First-principles data

- (100)-oriented ordered CuIn0.5Al0.5Te2 surface (I-42m), t_film = 9.1 Å: r²SCAN conduction band minimum below the vacuum level 4.07 eV
- monoclinic Ba2BiTaO6, substitutional Ge on the Ta site, 1 of 4 replaced: HSE computed largest energy gap near the Fermi level 2.728 eV, computed E_LUMO − E_HOMO 0.000 eV, maximum spin magnetic moment on a single atom 0.060 Bohr magnetons [observed: Ba2BiTaO6 (R-3): band gap 3.2 eV (film, 40 nm, optical absorption)]